DFT results

## hexagonal VSe in P-6m2
PBEsol+DMFT results
largest long-lived d-shell local moment in the paramagnetic state: 0.560 Bohr magnetons
instantaneous d-shell moment (maximum over sites): 2.045 Bohr magnetons
effective mass enhancement: 1.547

## SrCaSe4 in C2
RPA@r2SCAN results
mixing energy relative to SrSe2 and CaSe2 in the C2/c structure: 2.573 meV atom⁻¹

## Ni9Fe2Sn in Immm
PBEsol+DMFT results
largest long-lived d-shell local moment in the paramagnetic state: 2.427 Bohr magnetons
instantaneous d-shell moment (maximum over sites): 2.689 Bohr magnetons

## hexagonal GaP, at 2 GPa
r2SCAN+D4 results
static εr: 10.8
experimental value: GaP (zincblende, F-43m) at ambient pressure: static permittivity = 11.1 (298 K)

## B3 CaO
SCAN results
volume: 17.7 Å³ per atom
experimental value: CaO (Fm-3m): volume = 13.91 Å³/atom (diffraction)

## tetragonal ordered Hf0.5Ti0.5TaGe in I4mm
GAM results
volume: 17.7 Å³ per atom

## monoclinic Al4Ga2N3P3 in Cm
rVV10 results
heat of formation: -0.57 eV atom⁻¹

## tetragonal Rh5Ni in P4/mmm
r2SCAN results
volume: 13.2 Å³ per atom

## tetragonal NiGe in P4/nmm
PET-MAD-S 1.6 (machine-learned potential) results
lowest optical-branch frequency at the BZ center (negative for an imaginary mode): 109.1 1/cm

## orthorhombic VW in Cmmm
LDA (VWN) results
electronic DOS in a window of about ±0.2 eV centered on the Fermi energy: 0.914 states/eV per atom
average electron speed at the Fermi level: 5.049 10⁵ m/s
direction-averaged Drude plasma frequency: 7.263 eV
orientationally averaged ρλ figure of merit: 5.974 10⁻¹⁶ Ω m²

## orthorhombic TaNb2Mo in Immm, with the lattice vectors of HfNb2Mo
HSE06 results
theoretical band gap: 0.00 eV

## trigonal MgYIr2Ga2 in P-3m1
PBEsol results
ρ(300 K): 28.1 μΩ-cm

## orthorhombic HfNbTa2Ge2 in Cmcm, at 5 GPa
PET-MAD-S 1.6 (machine-learned potential) results
remark: without LO-TO splitting
highest optical phonon frequency at Γ: 276 1/cm

## hexagonal ZrO in P-62m, strained +3.6% in shear between [0001] and [1-100]
PBEsol results
remark: without LO-TO splitting
highest optical phonon frequency at Γ: 541 1/cm

## cubic ZrFe4Pd in F-43m
HSE06 results
volume: 14.5 Å³ per atom

## trigonal Cs2SnH6 in P-3m1
r2SCAN results
crystal density: 3.945 g/cc
average nearest-neighbor distance: 2.148 angstrom
cell length a: 6.163 angstrom
c lattice constant: 4.997 angstrom
mean distance between the cesium site and the 12 closest atoms: 3.157 angstrom

## monoclinic SnGe2Se6 in C2/c
HSE06 results
theoretical band gap: 2.12 eV

## orthorhombic MnFeInGa in Pmmm, (010) biaxial strain, ε = -1%
HSE06 results
electronic DOS in a window of about ±0.2 eV centered on the Fermi energy: 0.273 states/eV per atom
DOS spin polarization near EF: 4.38 %
largest local magnetic moment (spin contribution): 4.185 Bohr magnetons
strain energy: 1.933 meV atom⁻¹
mean in-plane stress σ∥ (positive = tensile): -2.055 GPa

## Tl2Ga2S2TeSe in Pm
r2SCAN results
remark: doubtful: it relaxed to a cell whose proportions differ from the given one's by over 8%
heat of formation: -0.41 eV atom⁻¹

## rhombohedral Ti2Si3C5 in R3m
PET-OMAD-S (machine-learned potential) results
lowest optical-branch frequency at the BZ center (negative for an imaginary mode): 83.95 1/cm
lattice thermal conductivity (κxx + κyy + κzz)/3 at 300 K: 74.64 W/(m K)
lattice thermal conductivity κ⊥ (normal to c) at 300 K: 101.0 W/(m K)
lattice thermal conductivity in the c direction at 300 K: 21.88 W/(m K)
isotopically pure lattice thermal conductivity κ_pure at 300 K, averaged over x, y and z: 82.38 W/(m K)

## Mg8SeSTe6 in Pm
PBEsol results
volume: 30.8 Å³ per atom

## Cd3Hg3Se2S4 in Cm
Stillinger-Weber (force field) results
remark: without LO-TO splitting
highest optical phonon frequency at Γ: 354 1/cm

## orthorhombic ordered In0.6Al0.4N in Imm2
PET-MAD-S 1.6 (machine-learned potential) results
heat of formation: -0.68 eV atom⁻¹

## tetragonal ordered Mg0.2Zn0.8Se0.4Te0.6 in I-4m2, uniaxially strained by -2.4% along [001]
PBEsol results
strain energy: 1.800 meV atom⁻¹
uniaxial stress σ (positive in tension): -0.867 GPa